First-principles data

HSE06 hybrid DFT predicts that Sb_{Se} in Pb2SeTe (R3m) (1 in 7) has a computed maximum gap around the Fermi energy of 0.979 eV and a computed HOMO-LUMO gap of 0.000 eV. As measured, undoped PbSe0.5Te0.5 (alloy, Fm-3m) has a band gap of 0.3 eV (300 K, optical gap).
HSE06 hybrid DFT gives Co_{Si} in pyrite-type SiN2 (1 in 16) a computed maximum gap around the Fermi energy of 2.695 eV, a computed HOMO-LUMO gap of 2.004 eV, a total spin moment ms of the cell of 1 μB and a largest on-site spin moment of 1.015 μB.
B1WC gives Cl_{I} (3-fold site) in strontium iodide (SrI2) (Pbca) (1 in 16) a computed maximum gap around the Fermi energy of 4.670 eV and a computed HOMO-LUMO gap of 4.670 eV.
HISS predicts that Mg26MnSe27 (F-43m) has a computed maximum gap around the Fermi energy of 3.882 eV, a computed HOMO-LUMO gap of 3.882 eV and a largest on-site spin moment of 4.598 μB.